Calculated properties

hexagonal Ga12O19Sr in P63/mmc / hybrid DFT (HSE06) / calculated least direct gap 3.99 eV / calculated band gap with spin-orbit coupling 3.99 eV
orthorhombic AlHO2 in Cmc21 / DFT (r2SCAN) / mean surface energy of the equilibrium shape 0.71 J/m² / share of the equilibrium shape on its main form of face 53 % / flatness of the equilibrium shape 3.95 / formation energy of a 5 nm particle -2.430 eV per atom; vs lab value: AlHO2 (boehmite, Cmcm): mean surface energy 0.5 J/m² (surface enthalpy)
orthorhombic MoNiPd in Pmmn, (0 0 1)-oriented surface, NM calculation / DFT (r2SCAN) / work function 4.58 eV
tetragonal Ca3O12SiTa2Zn2 in I41/acd, (1 1 0)-oriented surface / DFT (r2SCAN) / surface energy 1.98 J/m2
orthorhombic Ba2In2O5 in Pbam / r²SCAN+U / bulk modulus 100 GPa
triclinic Bi12O28RhTa2Tc in P1 / hybrid DFT (HSE06) / calculated band gap with spin-orbit coupling 1.24 eV / density 8.93 g/cm³ / energy above competing phases 48 meV/atom
hexagonal MoNb3S8Tm in P63/mmc, (0001)-oriented surface / RPBE (remark: on (0001), nearest to Tm) / energy of CO2's fragments side by side in RPBE 0.48 eV
hexagonal Al3C3Nd in P63/mmc, (10-11)-oriented surface / DFT (r2SCAN) / surface energy 1.71 J/m2
baddeleyite-type HfO2 / DFT (r2SCAN) / bulk modulus 207 GPa; vs lab value: bulk modulus 195 GPa (X-ray diffraction under pressure)
orthorhombic BaGe3Sr in Cmcm / DFT (r2SCAN) / energy of formation -0.61 eV/atom
monoclinic Ag2O4SiZn in Pc / derived from HSE06, and from the study of doping limits (r²SCAN, against HSE06's band edges) / span between the two doping limits 1.23 eV
tetragonal AsBa2O3RuSc in P4/nmm, (0 0 1)-oriented surface / r²SCAN+rVV10 / surface energy 0.73 J/m2